Task: estimate the PBEsol result for SiGe (Pmma, no. 51) (biaxial ε_∥ = +1%, (010) plane) (remark: without LO-TO splitting).
Answer: highest Γ-point phonon frequency 466 cm^-1
Measurements on Si0.5Ge0.5 (diamond-type random alloy, Fd-3m) find a highest zone-centre phonon of 490 cm⁻¹ (film, 300 K, Raman scattering).